| Formula | Space group | Case | Method | Remark | Result | experiment |
|---|---|---|---|---|---|---|
| monoclinic Dy2W3O12 (dysprosium tungstate) | C2/c | - | r2SCAN | 4f levels left out | computed Eg (direct) 4.24 eV | - |
| orthorhombic FeUO4 (iron uranate) | Pna21 | - | r²SCAN+U | - | formation enthalpy -2.6 eV/atom | FeUO4 (Pbcn): formation enthalpy -1600 kJ/mol (powder, oxide melt solution calorimetry) |
| hexagonal TlLuF6 | P-6 | gap: HSE06, wavelength: 589, thickness: 500 | r²SCAN+rVV10 | - | computed Kane parameter Ep for the transition across the lowest direct bandgap 0.07 eV | - |
| NaAgBi2S4 | P2/m | - | r2SCAN | - | volume 23 A^3/atom | - |
| cubic Ba3Zr2Os2O12 | Pn-3m | - | HSE06 | - | formation enthalpy -2.5 eV/atom | - |
| orthorhombic Ca(ClO4)2·4H2O | Fddd | - | r²SCAN+D3 | - | magnetic moment 0.0 Bohr magnetons per atom | - |
| monoclinic Fe(BF4)F | C2/c | - | r²SCAN+U | - | formation enthalpy -2.9 eV/atom | - |
| scheelite lithium gadolinium fluoride | - | - | PBE | - | crystal density 5.17 g/cc; energy relative to competing phases -27 meV atom⁻¹; crystal binding energy relative to isolated atoms 5.36 eV/atom | - |
| monoclinic Zn3H2Cl4 | C2 | - | HSE06 | - | computed band gap 5.6 eV | - |
| monoclinic Li2Mn3O(BO3)2 | Cc | - | r2SCAN | - | crystal density 3.56 g/cc; energy relative to competing phases 38 meV atom⁻¹ | - |
| orthorhombic Na2ZrSnS4 | Cmmm | - | r2SCAN | - | magnetic moment 0.0 Bohr magnetons per atom | - |
| tetragonal UPd2Ge2 | I4/mmm | - | r2SCAN | - | magnetic moment 0.0 Bohr magnetons per atom | - |
| wurtzite-derived Mg2SbN3 | - | - | diffusion Monte Carlo on cohesion (with LDA's fixed nodes) | - | cohesive energy E_coh from diffusion quantum Monte Carlo 3.99 eV/atom | - |
| orthorhombic LiBH4 (lithium borohydride) | Fdd2 | - | HSE06 | - | computed Eg (direct) 7.92 eV; crystal density 0.64 g/cc | LiBH4 (Pnma): density 0.666 g/cm³ |
| tetragonal FeAl3 (iron trialuminide) | P42/mnm | compare: mixture | PBEsol | - | PBEsol equilibrium volume 15.24 A^3/atom; E_f (PBEsol) -0.323 eV/atom | FeAl3 (C2/m): formation enthalpy -112.1 kJ/mol (298 K) |
| orthorhombic Ni3Rh5Pt | Imm2 | - | PBEsol | - | magnetic moment 0.0 Bohr magnetons per atom | - |
| tetragonal Ba3SiS5 | I4/mcm | - | PBE | - | computed Eg (direct) 2.31 eV | - |
| rhombohedral K3SbSe3 | R3m | - | HSE06 | - | volume 35 A^3/atom | K3SbSe3 (P213): volume 33.51 Å³/atom (diffraction) |
| tetragonal Mn2PdRhTe2 | P-4m2 | - | r2SCAN | - | maximum magnetic moment on an individual atom 4.22 μ_B; net magnetization 0.88 T; abs(P(EF)) 66 %; lowest energy among non-FM spin configurations, referenced to FM 26 meV per magnetic atom | - |
| tetragonal VF2 (vanadium(II) fluoride) | P42/mnm | - | r²SCAN+U | - | magnetic moment 0.0 Bohr magnetons per atom | - |
| orthorhombic LiMg3MnTe5 | C2221 | - | PBE | - | maximum magnetic moment on an individual atom 3.85 μ_B; net magnetization 0.14 T; abs(P(EF)) 100 %; lowest energy among non-FM spin configurations, referenced to FM 6 meV per magnetic atom | - |
| tetragonal K3CoO4 | I-42m | - | r²SCAN+U | - | computed Eg (direct) 1.39 eV | - |
| cubic GdMgAu2 | Fm-3m | - | r2SCAN | - | volume 21 A^3/atom | - |
| Ruddlesden-Popper barium orthoplumbate | I4/mmm | - | r²SCAN+rVV10 | - | computed band gap 1.8 eV | band gap 1.45 eV (powder, diffuse reflectance) |
| orthorhombic Ho6PtAu | Amm2 | - | r2SCAN | 4f levels left out | computed band gap 0.0 eV | - |
| AlCrO3 | R3c | - | r²SCAN+U | - | maximum magnetic moment on an individual atom 2.47 μ_B; net magnetization 0.77 T; lowest energy among non-FM spin configurations, referenced to FM 8 meV per magnetic atom | - |
| D023 titanium trialuminide | - | - | r2SCAN | - | formation enthalpy -0.4 eV/atom | TiAl3 (DO22, I4/mmm): formation enthalpy -146.4 kJ/mol (298 K) |
| tetragonal LiLa4AlSi4 | P4/m | - | r²SCAN+rVV10 | - | magnetic moment 0.1 Bohr magnetons per atom | - |
| monoclinic Na5PuO6 | C2/m | - | r2SCAN | the magnetic order is undecided | magnetic moment 0.1 Bohr magnetons per atom | - |
| triclinic MnV4O5 | P-1 | - | r²SCAN+U | - | volume 10 A^3/atom | - |
| orthorhombic TlCuMn2Te4 | Imma | - | r²SCAN+rVV10 | - | crystal density 6.85 g/cc; energy relative to competing phases 85 meV atom⁻¹; crystal binding energy relative to isolated atoms 3.23 eV/atom; D(EF) 0.39 per eV per atom | - |
| Eu2IrPd | Fm-3m | - | r²SCAN+U, with Eu²⁺ and U = 5 eV | - | position of the lowest unoccupied 4f level (r2SCAN+U) 9.4 eV; position of the highest occupied 4f level (r2SCAN+U) -0.6 eV | - |